First-principles data

| Formula | Space group | System | experiment | Method | Computed energy gap [eV] |
|---|---|---|---|---|---|
| calcite-type indium(III) borate | R-3c, #167 | +2% axial strain in the [1-100] direction | unstrained InBO3 (R-3c): band gap 5.4 eV (powder) | r2SCAN meta-GGA | 3.47 |
| CuIn2Bi | R3m, #160 | under biaxial strain of +2.4% in the (0001) plane, other dimensions fixed | - | GGA-PBEsol | 0.00 |
| InTe2 | C2/m, #12 | - | - | WC | 0.00 |
| PbCd4Se5 | Imm2, #44 | -4.5% axial strain in the [001] direction | - | HSE12 | 2.18 |
| W2TiSe4Te2 | P3m1, #156 | - | - | DFT-LDA | 0.00 |
| Rh2Pt4In7Sn | Pm, #6 | +0.8% axial strain in the [100] direction | - | HSE06 hybrid DFT | 0.00 |
| TiCr2AlC2 | P63/mmc | +1.12% shear strain between [11-20] and [0001] | - | GGA-PBEsol | 0.00 |
| V2Se5 | Pmmn, #59 | - | - | vdW-DF-C09 | 0.00 |
| HfW3Se5Te3 | P3m1, #156 | - | - | r2SCAN+rVV10 | 0.00 |
| WRh3 | Pm-3m, #221 | - | - | HSE06 hybrid DFT | 0.00 |
| Pt2Ni3Pb4 | P3m1, #156 | - | - | HSE06 hybrid DFT | 0.00 |
| Hf3SSeTe4 | P3m1, #156 | under 2 GPa pressure | - | r2SCAN+D3(BJ) | 0.00 |
| zinc germanium diphosphide (ZnGeP2) | R3m, #160 | - | ZnGeP2 (I-42d): band gap 2.0 eV (single crystal, absorption edge and electroreflectance) | rSCAN | 0.00 |
| Cs2PbTe2 | Ibam, #72 | +1.2% isotropic strain within the (001) plane | - | PBEsol+D3(BJ) | 1.63 |
| Zr6W | R-3 | - | - | r2SCAN meta-GGA | 0.00 |
| AgAlSTe | P1, #1 | P1 site ordering, fraction of unlike pairs = 58% | - | HSE06@PBE | 1.92 |